{"formula": "Zr2Ni2GaSb(1 1 0) surface", "sg": "I-42d, tetragonal", "case": "4.2 Å thick layer", "xc": "r²SCAN", "electron affinity [eV]": 3.8}
{"formula": "CoC4N2H4Cl2", "case": "neutral carbon on the chlorine site in a sheet, 26-atom supercell", "xc": "r²SCAN", "remark": "doubtful", "electron affinity [eV]": 3.9}
{"formula": "silicon monoselenide", "sg": "Cmc2_1, orthorhombic", "case": "sheet, 1-layer", "xc": "r2SCAN+D3(BJ)", "electron affinity [eV]": 4.1}
{"formula": "In4P3Sb(11-20) surface", "sg": "R3m, rhombohedral", "case": "6.4 Å thick layer", "xc": "HSE", "electron affinity [eV]": 4.3}
{"formula": "strontium monotelluride(10-10) surface", "sg": "P6_3/mmc, hexagonal", "case": "15.9 Å thick layer", "observed": "SrTe (Fm-3m): electron affinity = 2.4 eV (temperature dependence of conductivity and thermionic emission)", "xc": "HISS+SOC", "electron affinity [eV]": 3.0}
{"formula": "Ca2MoO5(1 0 0) surface", "sg": "C2, monoclinic", "case": "4.3 Å thick layer", "xc": "r²SCAN", "electron affinity [eV]": 1.9}
{"formula": "MgHgZnTe3(0 1 0) surface", "sg": "Cm, monoclinic", "case": "6.7 Å thick layer", "xc": "GGA-PBEsol", "electron affinity [eV]": 3.7}
{"formula": "Mg2HgZnTe4", "sg": "P3m1", "case": "(11-20) surface, 4.5 Å film", "xc": "AM05", "electron affinity [eV]": 2.8}
{"formula": "Hf2S3Se", "sg": "P2_1/m, monoclinic", "case": "sheet, N = 2 layers", "xc": "r2SCAN+D3(BJ)", "electron affinity [eV]": 5.1}
{"formula": "Ga2SnTe(1 1 0) surface", "sg": "I-42d, tetragonal", "case": "8.7 Å thick layer", "xc": "DFT-LDA", "electron affinity [eV]": 4.2}
{"formula": "zinc orthosilicate(1 0 1) surface", "sg": "I-42m, tetragonal", "case": "4.0 Å thick layer", "xc": "SCAN", "electron affinity [eV]": 3.9}
{"formula": "Ga4Al2AsSb5(1 0 0) surface", "sg": "C2, monoclinic", "case": "19.2 Å thick layer", "xc": "GGA-PBEsol", "electron affinity [eV]": 4.2}